Simulation summary

Co₇Ge (Fm3̄m) | r2SCAN meta-GGA | cell volume per atom: 11.2 Å³/atom
AlAsGa₂N₂ (C222₁) | r2SCAN meta-GGA | cell volume per atom: 14.3 Å³/atom
CuPZr₃ (Cmcm) | PET-MAD-S 1.6 (machine-learned potential) (remark: without LO-TO splitting) | highest Γ-point phonon frequency: 425 cm⁻¹
As₄S₃Te₃, sheet | DFT-LDA | calculated minimum direct band gap: 0.987 eV
Pb3Sb2O8 (C2/m) | TM | hole effective mass m_h* harmonically averaged over directions: 1.381 m₀
CdIP (Cmcm) | HISS | calculated E_gap: 0.00 eV
NaCl-type BrK, +1.5% strain applied along the [111] axis | DFT (PBEsol) | static dielectric constant ε_0: 5.3; vs measured: unstrained BrK (NaCl structure, Fm-3m): static permittivity = 4.78
Ni₃O₈RuSr (R3̄m) | DFT (PBEsol) (remark: doubtful) | heat of formation: -1.24 eV atom⁻¹
BaH₆Te (C2) | HSE06 hybrid DFT | calculated E_gap: 1.98 eV
orthorhombic Br₃CsPb, +2% strain applied along the [001] axis | TASK | calculated minimum direct band gap: 4.513 eV
AgBi₂In₈ (C2/m) | r2SCAN meta-GGA | density of electronic states g(E) within roughly 0.4 eV on either side of the Fermi level: 0.423 states/eV per atom
Ba₂CoO₂S₂Zn (P3m1) | DFT (PBEsol) | cell volume per atom: 20.2 Å³/atom
MoSi2-type Ti2Pd (I4/mmm), +2.25% shear strain between [100] and [001] | LDA (VWN) | density of electronic states g(E) within roughly 0.2 eV on either side of the Fermi level: 0.658 states/eV per atom | ⟨v_F⟩: 4.044 10⁵ m/s
O₄Os (I4̄2m), at 2 GPa | HSE06+D3 | cell volume per atom: 15.1 Å³/atom; vs measured: O4Os (C2) at ambient pressure: volume = 16.43 Å³/atom (diffraction)
NbSi4C5 (R3m) | MACE-MPA-0 (machine-learned potential) | bulk elastic modulus: 180 GPa
La6HfSc2 (C2/m), C2/m order with 33% unlike pairs | DFT (PBEsol) | cell volume per atom: 29.6 Å³/atom